compound, symmetry, case, measured, method, remark, result
CaZrN2, R-3m, -, -, "r²SCAN, without spin-orbit coupling, over all directions", -, mean electron effective mass 0.32 electron masses
Y4AsS3, I4/mmm, -, -, r²SCAN, -, formation energy -2.17 eV per atom
Er4Pb2C, I4/mmm, -, -, r²SCAN, 4f moments left out, net magnetic moment 0.00 μB per atom
Rb2CN2, C2/m, -, -, BSE on r²SCAN, -, linear dichroism of the C K edge 18.90 Mb; depth of the C K edge's first peak under the conduction band by the Bethe-Salpeter equation 2.8 eV
anti-PbCl2-type Rb2S, -, -, -, HSE, -, calculated least direct gap 3.12 eV
BiCo2O6, P-31m, -, -, r²SCAN+U, -, shear modulus 86 GPa; Young's modulus 224 GPa
Ag2SiTe2Se, Cmc21, -, -, HSE, -, calculated band gap 1.11 eV
ordered Mg0.25Cd0.75S, Pmn2_1, temperature: 300, -, r²SCAN+rVV10, -, lattice thermal conductivity in its best direction at 300 K by the Boltzmann equation in r2SCAN 6.10 W/(m K); mean lattice thermal conductivity with one isotope of each element at 300 K by the Boltzmann equation in r2SCAN 5.96 W/(m K); share of the heat-carrying phonons' scattering that is by four-phonon collisions at 300 K by the Boltzmann equation in r2SCAN 24.1 %; free path beyond which half of the heat is carried at 300 K by the Boltzmann equation in r2SCAN 111.2 nm; lattice thermal conductivity along a at 300 K by the Boltzmann equation in r2SCAN 5.79 W/(m K); lattice thermal conductivity along b at 300 K by the Boltzmann equation in r2SCAN 5.50 W/(m K)
PbHf(BO3)2, R-3, temperature: 300, -, "Boltzmann equation in PET-MAD, on a structure that the potential relaxed and DFT didn't", -, "mean lattice thermal conductivity at 300 K by the Boltzmann equation in a learned potential 2.58 W/(m K); lattice thermal conductivity in its best direction at 300 K by the Boltzmann equation in a learned potential 2.80 W/(m K); lattice thermal conductivity in its worst direction at 300 K by the Boltzmann equation in a learned potential 2.14 W/(m K); ratio of the best direction's lattice thermal conductivity to the worst's at 300 K by the Boltzmann equation in a learned potential 1.31; mean lattice thermal conductivity with one isotope of each element at 300 K by the Boltzmann equation in a learned potential 2.61 W/(m K); mean width of the phonons, as a share of their frequency, at 300 K by the Boltzmann equation in a learned potential 2.97 %"
Sc3SiTe2, P-3m1, -, -, "r²SCAN, from the optical spectrum", -, plasma energy of the free electrons 3.56 eV
Cu6TaNbSe8, P-4m2, -, -, r²SCAN, -, volume 22.7 Å³ per atom
CsCu3TiSe4, P2_1/m, -, -, r²SCAN's bands fitted to HSE06's (with spin-orbit coupling), -, "band gap of the bands used, in HSE06 with spin-orbit coupling, negative for an overlap 2.11 eV"
ZnWO4, P2/c, -, "formation enthalpy -1231 kJ/mol (298 K, Kubaschewski's thermochemical tables)", r²SCAN, -, formation energy -2.14 eV per atom
chalcopyrite BeGeAs2, -, -, -, r²SCAN, -, lattice thermal conductivity along a at 300 K by the Boltzmann equation in r2SCAN 46.46 W/(m K); lattice thermal conductivity along b at 300 K by the Boltzmann equation in r2SCAN 46.46 W/(m K); lattice thermal conductivity along c at 300 K by the Boltzmann equation in r2SCAN 45.25 W/(m K); free path beyond which half of the heat is carried at 300 K by the Boltzmann equation in r2SCAN 328.6 nm; mean lattice thermal conductivity with one isotope of each element at 300 K by the Boltzmann equation in r2SCAN 48.78 W/(m K); share of the heat-carrying phonons' scattering that is by four-phonon collisions at 300 K by the Boltzmann equation in r2SCAN 6.0 %
TlSe-type TlInTe2, -, -, -, "AMSET without the carriers' screening of phonons (r²SCAN's bands fitted to HSE06's, with spin-orbit coupling)", -, share of polar phonons in the pure crystal's scattering of holes at 300 K 97 %; ratio of the best axis's peak power factor with holes at 300 K by AMSET to the worst axis's at that doping 3.1; peak power factor with holes at 300 K by AMSET along the best axis 3.5 μW/(cm K²); conductivity with 10¹⁹ holes per cm³ at 300 K by AMSET 50 S/cm; mobility with 10¹⁹ holes per cm³ at 300 K by AMSET 31 cm²/(V s)
C14 NbMn2, -, -, -, r²SCAN, -, largest atomic moment 2.98 μB; magnetisation 0.00 T; size of the spin polarisation at Fermi level 0.00 %